We ran PBE on HfZr5N8 [I-4] and found that its enthalpy of formation is -1.63 eV/atom. When Hf3ZrPt4Ge4 [P-43m] is calculated with r2SCAN (remark: doubtful: it includes the strain energy of another functional's geometry), the enthalpy of formation is -1.10 eV/atom. We ran vdW-DF-cx on ScInAl2O6 [R3] and found that its enthalpy of formation is -2.94 eV/atom. We ran PW91 on Al4PAs3 [Amm2] and found that its enthalpy of formation is -0.56 eV/atom. When As4B5GaSb2 [Cm, #8] is calculated with r2SCAN, the enthalpy of formation is 0.13 eV/atom. We ran SevenNet-0 (machine-learned potential) on tantalum niobium carbide (Ta6NbC7) [R-3m, #166] and found that its enthalpy of formation is -0.62 eV/atom. When BiSbS3 [R3m] is calculated with r²SCAN+D3(BJ) (remark: doubtful: it includes the strain energy of another functional's geometry), the enthalpy of formation is -0.38 eV/atom. When intermetallic Cu2NiSn [Pmn2_1, #31] is calculated with MACE-MPA-0 (machine-learned potential), the enthalpy of formation is -0.06 eV/atom. In the lab, Cu2NiSn (alloy, Fm-3m) shows a formation enthalpy of -56.39 kJ/mol (298 K, tin solution drop calorimetry). When ordered CdS0.8Se0.2 [R3m, #160] is calculated with PET-OMat-S (machine-learned potential), the enthalpy of formation is -0.64 eV/atom. When intermetallic Ni3Cu2Al5 [P4/mmm, #123] is calculated with WC (remark: doubtful: it includes the strain energy of another functional's geometry), the enthalpy of formation is -0.50 eV/atom. When PdSSe [P2_1/c, #14] is calculated with PBEsol, the enthalpy of formation is -0.29 eV/atom. When Pd4Sb4TeSe3 [R3] is calculated with PBE (remark: doubtful: it includes the strain energy of another functional's geometry), the enthalpy of formation is -0.33 eV/atom.